Simulation summary

Task: estimate the DFT-PBE result for Zr3Al3C5 (P63/mmc).
Answer: lattice parameter a 3.356 angstrom, c 27.69 angstrom, mass per unit volume 5.098 g/cm³, mean nearest-neighbour distance 2.150 angstrom, shortest C–neighbor distance in the first coordination shell 1.938 angstrom and first-shell C bond distance (max.) 2.381 angstrom
Experiment gives Zr3Al3C5 (P63/mmc) a = 3.347, c = 27.642 Å (powder, X-ray diffraction) and a density of 5.02 g/cm³ (ceramic).

Q: What does rev-vdW-DF2 give for InCrBr3 (indium chromium bromide) (P2_1/c, No. 14) (biaxial ε∥ = -0.5%, (001) plane)?
A: The lattice parameter a is 4.103 angstrom, the b is 14.72 angstrom, the c is 9.338 angstrom, the mass per unit volume is 4.801 g/cm³, the mean nearest-neighbour distance is 2.662 angstrom and the shortest Cr–neighbor distance in the first coordination shell is 2.505 angstrom.

Task: estimate the DFT-PBEsol result for In5Cl9 (indium chloride) (R-3c, No. 167).
Answer: lattice parameter a 12.24 angstrom, c 17.41 angstrom, mass per unit volume 3.942 g/cm³, mean nearest-neighbour distance 2.651 angstrom, shortest Cl–neighbor distance in the first coordination shell 2.426 angstrom and first-shell Cl bond distance (max.) 2.647 angstrom
As measured, it has a = 12.343, c = 17.831 Å (diffraction).

Task: estimate the DFT-PBE result for T′-neodymium cuprate (biaxial ε∥ = -3%, (001) plane).
Answer: lattice parameter a 3.832 angstrom, c 12.20 angstrom, mass per unit volume 7.716 g/cm³, mean nearest-neighbour distance 2.134 angstrom, shortest Cu–neighbor distance in the first coordination shell 1.916 angstrom and first-shell Cu bond distance (max.) 1.916 angstrom
In the lab, unstrained Nd2CuO4 (tetragonal, I4/mmm) shows a = 3.944 Å and a density of 7.3 g/cm³.